Computed values

[PBE0] Nb3Ir (Pm-3n): magnetization M = 0.00 μ_B/atom
[MS2] alpha-lanthanum dicarbide: lattice constant a = 3.926 angstrom, lattice parameter c = 6.549 angstrom; vs experimental value: a = 3.934, c = 6.572 Å (CaC2 type, 297 K, neutron diffraction)
[BLYP] rhenium monosilicide (P2₁3, No. 198): E_form = -0.04 eV/atom; vs experimental value: formation enthalpy -52.9 kJ/mol (298 K)
[r²SCAN+D4] zinc chromite (Fd3̄m, No. 227) (remark: in its own antiferromagnetic order): magnetization M = 0.00 μ_B/atom
[r²SCAN+D3] H2 Mg7 O16 Si4 (C2, No. 5): bulk modulus B = 152 GPa; vs experimental value: Mg1.75SiH0.5O4 (alloy, hydrous wadsleyite, Imma): bulk modulus 153 GPa (single crystal, 298 K, K0' fixed at 4, X-ray diffraction)
[vdW-DF2] Ba3Zr2S7 (P42/mnm): lattice constant a = 7.276 angstrom, lattice parameter c = 25.943 angstrom; vs experimental value: a = 7.071, c = 25.418 Å (n=2 Ruddlesden-Popper, tetragonal, single crystal, 100 K, single-crystal X-ray diffraction)
[PBE+D3] rock-salt CsF (Fm-3m): electronic dielectric constant = 2.33; vs experimental value: electronic permittivity 2.16 (293 K)
[CAM-B3LYP] Ba2 In1 Se5 Y1 (Cmc2₁, No. 36), structure relaxed with r2SCAN+rVV10: computed E_gap = 4.56 eV; vs experimental value: band gap 2.31 eV (powder, diffuse reflectance)
[optB88-vdW] Cd1 Cu1 O6 Se2 (P2₁/c, No. 14): cell volume per atom = 14.4 Å³ per atom; vs experimental value: volume 14.13 Å³/atom (293 K, diffraction)
[HSE06 hybrid DFT] In1 P1 S4 (I4̄, No. 82): computed minimum direct energy gap = 3.68 eV; vs experimental value: band gap 3.44 eV
[PBE+D3] indium(I) bromide (Cmcm, No. 63): E_form = -0.67 eV/atom; vs experimental value: formation enthalpy -175.3 kJ/mol (298 K)
[rVV10] Cu₁₂Sb₄S₁₃ tetrahedrite: computed E_gap = 0.00 eV
[MS2] Ni2 Sn1 Zr1 (Fm3̄m, No. 225): E_form = -0.49 eV/atom
[r²SCAN0] green phase Y211: spin contribution to the Cu magnetic moment = 0.75 μ_B; vs experimental value: ordered moment 0.55 μB (orthorhombic Pnma, for Cu, neutron diffraction)
[HSEsol] gallium antimonide-I: computed minimum direct energy gap = 0.89 eV; vs experimental value: band gap 0.8 eV (80 K, optical absorption edge)
[BEEF-vdW] TlCl (Pm-3m): TO phonon wavenumber at the Brillouin zone centre = 23.0 1/cm; vs experimental value: zone-centre TO phonon 63 cm⁻¹ (infrared reflectivity oscillator fit)
[PET-OMat, harmonic, on a structure that the potential relaxed and DFT didn't] cubic aluminum nitride (F4̄3m, No. 216) (remark: without LO-TO splitting): top zone-centre optical mode = 635 1/cm; vs experimental value: AlN (F-43m): highest zone-centre phonon 646 cm⁻¹ (film, infrared spectroscopic ellipsometry)
[vdW-DF-cx] hcp zinc (P6₃/mmc, No. 194): lattice constant a = 2.603 angstrom, lattice parameter c = 4.920 angstrom; vs experimental value: a = 2.665, c = 4.947 Å (hcp, 298 K)
[vdW-DF-cx] Cs2HgCl4 (Pnma): bulk modulus B = 10 GPa
[r²SCANh] lithium tungstate-I: cell volume per atom = 13.4 Å³ per atom; vs experimental value: volume 13.61 Å³/atom (diffraction)
[rVV10] euclase (BeAlSiO₄(OH)): bulk modulus B = 145 GPa; vs experimental value: bulk modulus 159 GPa (euclase, single crystal, isothermal, pressure derivative assumed 4, static compression)
[revPBE+D3] trigonal selenium: electronic dielectric constant = 27.1; vs experimental value: electronic permittivity 6.6 (in the basal plane, crystalline, infrared)
[DFT (PBE)] 211 MAX phase chromium aluminum carbide: spin contribution to the Cr magnetic moment = 0.58 μ_B, spin contribution to the C magnetic moment = 0.02 μ_B
[MS2] C15 ZrMo₂ (Fd3̄m, No. 227): bulk modulus B = 200 GPa; vs experimental value: bulk modulus 200.4 GPa
[rev-vdW-DF2] orthorhombic heptachromium tricarbide: lattice constant a = 4.479 angstrom, lattice constant b = 6.881 angstrom, lattice parameter c = 12.012 angstrom; vs experimental value: a = 4.526, b = 7.01, c = 12.142 Å (diffraction, on the paper's own axes)
[r²SCANh] Ga3 Ge2 Nd3 O10 S3 (P6̄2c, No. 190): cell volume per atom = 15.3 Å³ per atom
[DFT (PBEsol)] vanadium aluminum carbide MAX phase: cell volume per atom = 11.7 Å³ per atom
[LAK] magnetite (iron(II,III) oxide): magnetization M = 0.57 μ_B/atom; vs experimental value: saturation moment per atom 0.586 μB (approximate)
[revTPSS] orpiment (arsenic trisulfide): cell volume per atom = 24.1 Å³ per atom; vs experimental value: volume 23.38 Å³/atom (diffraction)
[r2SCAN meta-GGA] corundum-type chromia: E_form = -2.44 eV/atom; vs experimental value: formation enthalpy -1135 kJ/mol (298 K, Kubaschewski thermochemical tables)
[PBE+D3] YGa (Cmcm): cell volume per atom = 23.3 Å³ per atom; vs experimental value: volume 23.79 Å³/atom (diffraction)
[r²SCAN-L] rocksalt sodium fluoride (Fm3̄m, No. 225) (remark: without LO-TO splitting): top zone-centre optical mode = 262 1/cm; vs experimental value: highest zone-centre phonon 250.5 cm⁻¹